DFT results

Q: What does HSE12s give for a (11-20)-oriented surface of LaYAsSb in R3m (6.5-Å-thick slab)?
A: The computed minimum direct band gap is 0.256 eV.

Q: What does hybrid DFT (HSE06) give for a (100)-oriented surface of ordered In0.4Ga0.6As0.4Sb0.6 in Imm2 (8.6-Å-thick slab)?
A: The computed minimum direct band gap is 1.000 eV.

Q: What does hybrid DFT (HSE06) give for ScRuIn in I4mm?
A: The computed minimum direct band gap is 1.155 eV.

Q: What does hybrid DFT (HSE06) give for a (010)-oriented surface of copper germanium sulphide in Imm2 (16.5-Å-thick slab)?
A: The computed minimum direct band gap is 0.714 eV.
Measurements on bulk Cu2GeS3 (Cc) find a band gap of 1.65 eV (powder, 295 K, quantum-efficiency edge).

Q: What does BEEF-vdW give for a (010)-oriented surface of ordered In0.6Ga0.4As0.6Sb0.4 in Imm2 (8.7-Å-thick slab)?
A: The computed minimum direct band gap is 0.325 eV.

Q: What does HISS give for a (11-20)-oriented surface of BeZn2SeTe2 in P3m1 (4.1-Å-thick slab)?
A: The computed minimum direct band gap is 3.940 eV.

Task: estimate the DFT (PBEsol) result for a (010)-oriented surface of CuAlSSe in Cc (7.6-Å-thick slab).
Answer: computed minimum direct band gap 1.790 eV

Q: What does HSE12 give for a (010)-oriented surface of Al5NP3As in Imm2 (7.5-Å-thick slab)?
A: The computed minimum direct band gap is 2.082 eV.

Task: estimate the DFT (r2SCAN) result for a (11-20)-oriented surface of AuCoS2 in R-3m (10.0-Å-thick slab).
Answer: computed minimum direct band gap 0.452 eV

Task: estimate the HISS result for a sheet of Pd2SeS3 in Pc (2 layers).
Answer: computed minimum direct band gap 2.401 eV

Q: What does hybrid DFT (HSE06) give for the (100) surface of CaO3 in Aea2 (11.3 Å film)?
A: The computed minimum direct band gap is 4.572 eV.

Q: What does HISS+SOC give for Cs2TiF4Cl2 in C2/m?
A: The computed minimum direct band gap is 5.676 eV.

Q: What does hybrid DFT (HSE06) give for a nanosheet of PbClI in P3m1 (number of layers: 2)?
A: The computed minimum direct band gap is 3.695 eV.

Task: estimate the HISS result for BaBi2O4 in R-3m.
Answer: computed minimum direct band gap 4.124 eV and hole conductivity effective mass (directional harmonic mean) 0.956 m_0

Task: estimate the HISS result for a (11-20)-oriented surface of ordered InP0.75As0.25 in P3m1 (8.4-Å-thick slab).
Answer: computed minimum direct band gap 2.377 eV

Q: What does HISS give for a (010)-oriented surface of RbLiCdS2 in C2/m (8.4-Å-thick slab)?
A: The computed minimum direct band gap is 3.229 eV.

Q: What does TM give for a (110)-oriented surface of ordered Ba0.2Ca0.8Te in C2/m (8.6-Å-thick slab)?
A: The computed minimum direct band gap is 1.802 eV.

Task: estimate the hybrid DFT (HSE06) result for a (11-20)-oriented surface of cesium dibromoiodate(I) in R-3m (6.4-Å-thick slab).
Answer: computed minimum direct band gap 3.340 eV

Q: What does EV93 give for a (110)-oriented surface of ordered Cd0.5Hg0.5Te in I-42d (11.5-Å-thick slab)?
A: The computed minimum direct band gap is 1.075 eV.

Q: What does HISS+SOC give for the (11-20) surface of Ba2SnTe3 in P-3m1 (7.1 Å film)?
A: The computed minimum direct band gap is 0.956 eV.

Q: What does HISS give for a sheet of HgPtCl6 in C2/m (3 layers)?
A: The computed minimum direct band gap is 3.177 eV.

Q: What does hybrid DFT (HSE06) give for a (11-20)-oriented surface of CaLaAsSe in R3m (6.4-Å-thick slab)?
A: The computed minimum direct band gap is 0.850 eV.

Q: What does r2SCAN+D3(BJ) give for a sheet of Zr2TiS6 in C2/m (1 layer)?
A: The computed minimum direct band gap is 0.979 eV.

Q: What does HSE03 give for a (010)-oriented surface of dimagnesium tricarbide in C2/m (11.6-Å-thick slab)?
A: The computed minimum direct band gap is 2.413 eV.

Q: What does HISS give for a (10-11)-oriented surface of Na2ThAs2 in P-3m1 (17.2-Å-thick slab)?
A: The computed minimum direct band gap is 0.749 eV.

Q: What does hybrid DFT (HSE06) give for PbPo in Fm-3m?
A: The computed minimum direct band gap is 0.658 eV.

Q: What does HISS+SOC give for a (010)-oriented surface of InGa4NAs4 in Cm (3.9-Å-thick slab)?
A: The computed minimum direct band gap is 2.818 eV.

Task: estimate the HSEsol+SOC result for a (010)-oriented surface of AgBi2O3F in P2_1/m (3.5-Å-thick slab).
Answer: computed minimum direct band gap 3.722 eV

Task: estimate the DFT (r2SCAN) result for a thin film exposing the (110) face of Cs2In2As2S (approximately 12 Å thick, indexed in the unit cell of the ordered structure).
Answer: computed minimum direct band gap 1.540 eV

Task: estimate the hybrid DFT (HSE06) result for Be2Zn3SSe4 in I-4m2.
Answer: computed minimum direct band gap 2.994 eV

Q: What does HSE12 give for ordered Hf0.6Ti0.4SSe in Cm?
A: The computed minimum direct band gap is 0.964 eV.

Task: estimate the rev-vdW-DF2 result for a nanosheet of ordered ReS1.5Se0.5 in P-1 (thickness 1 layer).
Answer: computed minimum direct band gap 1.288 eV